Ba2LaAg5Te6 in C2/m / GGA-PBEsol / mh* (harmonic average over directions) 0.335 m_0
hexagonal ZnS, starting from the wurtzite structure / LDA / atomic volume 19.0 Å³ per atom; vs lab value: volume 19.81 Å³/atom (diffraction)
PdNiSn2 in Pmc2_1, +1.5% uniaxial strain parallel to [010] / GGA-PBE / average DOS within approximately ±0.2 eV of the Fermi level 0.278 states/eV per atom
YScInN3 in I4mm, -3% isotropic strain within the (100) plane / GGA-PBE / energy relative to the unstrained structure 28.04 meV/atom / mean in-plane stress σ∥ (positive = tensile) -11.70 GPa
BaPbZr2O6 in Pmm2, +1.5% biaxial strain in the (100) plane / GGA-PBEsol / atomic volume 14.8 Å³ per atom
wurtzite GaSb in P6_3mc, +1% isotropic strain within the (0001) plane / r²SCAN / atomic volume 29.1 Å³ per atom
SnSeS in P1, -0.5% isotropic strain within the (001) plane / r2SCAN+D3(BJ) (remark: doubtful) / electron band mass 0.34 m_0
ordered SnS0.5Se0.5 in Pmm2 / GGA-PBE / formation enthalpy -0.41 eV/atom
MgZr2O5 in Cmcm, -0.75% isotropic strain within the (001) plane / GGA-PBEsol (remark: doubtful) / mh* (harmonic average over directions) 1.425 m_0
zinc-blende InBi, -0.8% isotropic strain within the (110) plane / LDA (remark: doubtful) / average DOS within approximately ±0.2 eV of the Fermi level 0.138 states/eV per atom
GeSi2O6 in C2, -3% uniaxial strain along [100] / SCAN / electron band mass 0.53 m_0
CoIn2O4 in Fd-3m / r²SCAN / largest on-site spin moment 2.680 μB
MnFe2 in Fmmm, +3% [001]/[100] shear strain / MEAM (force field) / energy relative to the unstrained structure 3.001 meV/atom / stress in shear 2.695 GPa
InSbSeTe2, sheet / r²SCAN (remark: doubtful) / ionization potential 5.31 eV
Ba2CuTeSe6 in I4/m, pressure: 1.5 GPa / r²SCAN / atomic volume 27.8 Å³ per atom
Ti3SnS8, sheet / r²SCAN / ionization potential 6.48 eV
AlBN2 in Pmm2, pressure: 2 GPa / r2SCAN+D3(BJ) (remark: doubtful) / mh* (harmonic average over directions) 1.094 m_0
Ta in Fm-3m / WC (remark: doubtful: it includes the strain energy of another functional's geometry) / total energy with respect to the body-centered cubic phase 259.6 meV/atom
CdGeO3 in R-3c / WC (remark: doubtful: it includes the strain energy of another functional's geometry) / formation enthalpy -1.43 eV/atom
In3Cu5O4 in C2/m / r²SCAN (remark: doubtful: it includes the strain energy of another functional's geometry) / formation enthalpy -0.53 eV/atom
Sc2O2Se in I-4m2 / LDA / electron band mass 0.21 m_0
ordered WNbS1.5Se2.5 in Pm / PBE+D3(BJ) / ⟨d⟩ from the Nb site to its 6 NNs 2.533 Å
orthorhombic ZnSiN2 / LDA / atomic volume 10.0 Å³ per atom
MgZrF6 in Fm-3m / HSE06@PBE / computed minimum vertical band gap 9.465 eV